DFT results

Experimentally, SrSi2 (P4132) has a band gap of 0.04 eV (polycrystal, electrical transport).
Q: What does PBE0+D3(BJ) give for SrSi2 [P4132, cubic]?
A: The calculated maximum gap around the Fermi energy is 0.692 eV and the calculated ε(lowest unoccupied) − ε(highest occupied) is 0.692 eV.